r2SCAN gives Cu$_{6}$Si$_{2}$N [Fm-3m] a volume of 11.8 Å³ per atom.

HSE06 predicts that Ga2AlBN4 [R3m] has a volume of 9.8 Å³ per atom.

PBEsol gives SrHgAsH [P3m1] a volume of 20.6 Å³ per atom.

HISS predicts that V$_{2}$MoCr [Fm-3m] (uniaxial [110] strain of +1.5%) has a volume of 12.8 Å³ per atom.

BLYP predicts that niobium arsenide (NbAs) [I4$_{1}$md] has a volume of 18.8 Å³ per atom. Experiment gives it a volume of 17.39 Å³/atom (diffraction).

HSE06 predicts that TaWRu [Amm2] has a volume of 15.7 Å³ per atom.

PBEsol gives CdZr$_{3}$N$_{4}$ [I4/mmm] a volume of 12.1 Å³ per atom.

SevenNet-l3i5 (machine-learned potential) predicts that KSrIrH$_{6}$ [F-43m] has a volume of 13.0 Å³ per atom.

LDA predicts that rhombohedral nickel(II) sulfide has a volume of 12.8 Å³ per atom. As measured, NiS (R3m) has a volume of 14.02 Å³/atom (diffraction).

HSE06 predicts that ReTiB2 [Amm2] has a volume of 9.8 Å³ per atom.

HSE06 predicts that ordered CuIn$_{0.5}$Ga$_{0.5}$Te$_{2}$ [I-42m] (under biaxial strain of +1.5% in the (001) plane) has a volume of 29.4 Å³ per atom.

PBEsol gives VAlB [Cmcm] a volume of 10.8 Å³ per atom.